infinite-layer CuSrO₂ (P4/mmm) by LDA => mass density 6.063 g cm⁻³, average nearest-neighbor distance ⟨dNN⟩ 2.085 Å, unit-cell parameter a 3.852 Å, lattice parameter c 3.381 Å, mean Sr-site bond distance (CN = 8) 2.563 Å; vs expt.: a = 3.93, c = 3.43 Å (tetragonal); CuSrO2 (Cmcm): density 5.32 g/cm³ (single crystal, X-ray density)
TiSiC₂ (P6₃mc), at the lattice parameters of HfSiC₂ by GW (G₀W₀@PBE) => computed lowest direct bandgap 1.733 eV
CrCdSeTe (R3m) by PET-OMat-S (machine-learned potential) (remark: without LO-TO splitting) => highest phonon wavenumber at q = 0 (without LO–TO splitting) 185 cm^-1
Ca2SnPBr3 (P4/mmm), +0.75% uniaxial strain along [100] by r²SCAN => D(E) averaged from about 0.2 eV below to about 0.2 eV above EF 0.083 states/eV per atom, E_strained − E_unstrained 0.408 meV/atom, stress along the uniaxial loading direction (positive for tension) 0.630 GPa
In₂O₃ (diindium trioxide) (C2/m) by PBEsol => computed VBM–CBM gap 0.57 eV; vs expt.: In2O3 (bixbyite, Ia-3): band gap 2.9 eV (direct)
Al₂AgNi (R3m), (0001)-plane biaxial strain: -1.5% by PBE => volume 14.8 Å3/atom
cubic CaTiO3 (Pm-3m) by HSE06 => computed lowest direct bandgap 3.916 eV; vs expt.: CaTiO3 (orthorhombic perovskite, Pnma): smallest direct gap 3.5 eV (Gamma-Gamma, approximate)
Fe₃ErB₄O₁₂ (R32) by PBE+U => E_form -2.59 eV per atom
SrSnSe2Te, sheet by optB86b-vdW => D(E) averaged from about 0.2 eV below to about 0.2 eV above EF 1.040 states/eV per atom
Al₂RbKGe₂O₈ (P3), (0001)-plane biaxial strain: +1% by PBEsol => volume 16.1 Å3/atom
AlGa₃N₄ (P3m1), +1% (101̄0) biaxial strain, out-of-plane dimension fixed by HSE06@PBE => computed lowest direct bandgap 3.434 eV; vs expt.: AlGa3N4 (alloy, P63mc): band gap 3.95 eV (film, 106 nm, 300 K, spectroscopic ellipsometry)
CdI2-type hafnium(IV) selenide, (0001)-plane biaxial strain: +1% by MACE-MPA-0+D3(BJ) (machine-learned potential) => volume 24.3 Å3/atom
Al₄As₃Sb (Cm), (010)-plane biaxial strain: +1.5% by SevenNet-0+D3(BJ) (machine-learned potential) => volume 24.5 Å3/atom
Al6N5P (Cm) by PBE => volume 12.0 Å3/atom
Ag₂Au₂Ni₇Gd (R3̄m) by PBE+U => net magnetization 0.39 μ_B/atom
SnCuO₂, 2D sheet, uniaxial strain of +2% parallel to the shortest primitive vector, no Poisson relaxation by PBEsol (remark: doubtful) => D(E) averaged from about 0.2 eV below to about 0.2 eV above EF 0.251 states/eV per atom, σ2D (uniaxial, tensile positive) 1.402 N/m
MgSnN₂ (magnesium tin nitride) (P3m1), under 20 GPa pressure by PBEsol (remark: without LO-TO splitting) => highest phonon wavenumber at q = 0 (without LO–TO splitting) 725 cm^-1
AgLi₅Cl₆ (C2/m) by PBE => effective mass of electrons 0.56 m_e
MgCdTe₂ (P3m1), (0001)-plane biaxial strain: +0.8% by HSE06@PBE => computed VBM–CBM gap 2.08 eV
GaAl₅P₆ (P31m), +1.6% (0001) biaxial strain, out-of-plane dimension fixed by PBE => lowest zone-center optical phonon frequency (negative if imaginary) 100.2 cm^-1
SnHf₅N₆ (C2/m), (010)-plane biaxial strain: +1.2% by PBEsol => D(E) averaged from about 0.4 eV below to about 0.4 eV above EF 0.283 states/eV per atom, E_strained − E_unstrained 4.536 meV/atom, avg. in-plane stress (+ = tension) 4.997 GPa
HfSnSi2O8 (Immm) by PBEsol => effective mass of electrons 0.34 m_e
GeC7 (P-43m), +1% biaxial strain in the (001) plane by PBE => computed VBM–CBM gap 2.09 eV
SnPb₂Se₃ (P3̄m1) by LDA => volume 27.0 Å3/atom
Zr2SSe3, sheet by r²SCAN => E_vac − E_CBM 5.21 eV
Ga₃PAs₂ (P6₃mc) by PBEsol => volume 21.8 Å3/atom
Al₂BiYO₆ (I4̄2m) by HSE06@PBE => computed VBM–CBM gap 3.89 eV
ScGe₂SbTe₅ (P3m1) by r²SCAN0 => computed VBM–CBM gap 1.23 eV
GaGeSbTe₄ (I4̄m2) by r²SCAN+rVV10 => computed VBM–CBM gap 0.00 eV
GeSnSTe (R3m) by PBE => volume 27.0 Å3/atom
NiCoGeSi (Pmc2₁), uniaxially strained by -4.5% along [100] by MACE-MPA-0 (machine-learned potential) => volume 12.5 Å3/atom
Mo₂TaS₃Se₃ (P3m1) by optB88-vdW => D(E) averaged from about 0.2 eV below to about 0.2 eV above EF 0.286 states/eV per atom